Computed values

Calculations on KFe₂F₆ (#15) with r²SCAN yield a maximum spin magnetic moment on a single atom of 4.170 μB.

Calculations on La₂Cr₂Fe₁₅ (#166) with GGA-PBE yield a maximum spin magnetic moment on a single atom of 2.210 μB.

With r²SCAN, we obtain for Li₃Ni₄SbO₈ (#12) a maximum spin magnetic moment on a single atom of 1.660 μB.

With PBE+U, we obtain for Cu₂FeF₅ (#15) a maximum spin magnetic moment on a single atom of 3.790 μB.

Calculations on V₃Mo₂B (#213) with GGA-PBE yield a maximum spin magnetic moment on a single atom of 0.000 μB.

With r²SCAN, we obtain for AgCrAs₂O₇ (#5) a maximum spin magnetic moment on a single atom of 2.890 μB.

With PBE+U, we obtain for EuInAl₃ (#74) a maximum spin magnetic moment on a single atom of 6.700 μB.

Calculations on a two-dimensional (2D) nanosheet of NiO (constrained to the SnO lattice) with HSEsol yield a maximum spin magnetic moment on a single atom of 0.000 μB.

With GGA-PBE, we obtain for Fe₆B₂Sn₅ (#38) a maximum spin magnetic moment on a single atom of 1.410 μB.

With DFT-LDA, we obtain for ordered MnSe₀.₂₅Te₀.₇₅ (#99) a maximum spin magnetic moment on a single atom of 3.924 μB.

With PBE+U, we obtain for CuNi₃Fe₈O₁₆ (#5) a maximum spin magnetic moment on a single atom of 4.280 μB.

Calculations on ordered MnSe₀.₅Te₀.₅ (#156) with HSE (remark: not the ground state) yield a maximum spin magnetic moment on a single atom of 4.522 μB.

Calculations on V₃Co₂Si (#227) with GGA-PBE yield a maximum spin magnetic moment on a single atom of 0.000 μB.

With GGA-PBEsol, we obtain for CuMnO₂ (#2) (+4.5% (001) biaxial strain) a maximum spin magnetic moment on a single atom of 3.549 μB, an E(ε) − E(0) of 22.68 meV atom⁻¹ and an average in-plane normal stress (+ tensile, − compressive) of 7.142 GPa. When unstrained CuMnO2 (triclinic low-temperature crednerite (C-1 setting), P-1) is measured, the ordered moment is 3.03 μB (for Mn, 4 K, neutron powder diffraction).

With PBE+U, we obtain for tapiolite-(Mn) (MnTa₂O₆) a maximum spin magnetic moment on a single atom of 4.610 μB.

With GGA-PBEsol, we obtain for Ca₂Cr₂O₅ (#55) (+2% (001) biaxial strain) (remark: not the ground state) a maximum spin magnetic moment on a single atom of 2.187 μB, an E(ε) − E(0) of 4.833 meV atom⁻¹ and an average in-plane normal stress (+ tensile, − compressive) of 3.311 GPa.

With PBE+U, we obtain for double perovskite La₂CoIrO₆ a maximum spin magnetic moment on a single atom of 2.690 μB.

With r²SCAN, we obtain for BaMnO₃ (#160) (+1.5% (0001) biaxial strain) a maximum spin magnetic moment on a single atom of 2.757 μB, an E(ε) − E(0) of 4.350 meV atom⁻¹ and an average in-plane normal stress (+ tensile, − compressive) of 3.911 GPa. In experiments on unstrained BaMnO3 (hexagonal, P63/mmc), the ordered moment is 3 μB (for Mn, 1.8 K).

Calculations on BaCoF4 (Cmc21) (+0.5% biaxial strain in the (001) plane) with DFT-LDA yield a maximum spin magnetic moment on a single atom of 2.649 μB. Experimentally, unstrained BaCoF4 (Cmc21) has an ordered moment of 3.4 μB (for Co, 4.7 K).

With GGA-PBEsol, we obtain for K3CrF7 (P4/mbm) (spins ferromagnetic) a maximum spin magnetic moment on a single atom of 1.859 μB.

Calculations on Hf₃VO₈ (#65) (constrained to the Hf₃ZrO₈ lattice) with GGA-PBEsol yield a maximum spin magnetic moment on a single atom of 1.082 μB.

Calculations on Cu3MnF6 (R-3) with PBE+U yield a maximum spin magnetic moment on a single atom of 4.670 μB.

With PBE+U, we obtain for EuFe₆Sn₄Ge₂ (#191) a maximum spin magnetic moment on a single atom of 6.730 μB.

With HSE, we obtain for Zr₂WVO₈ (#65) a maximum spin magnetic moment on a single atom of 2.484 μB.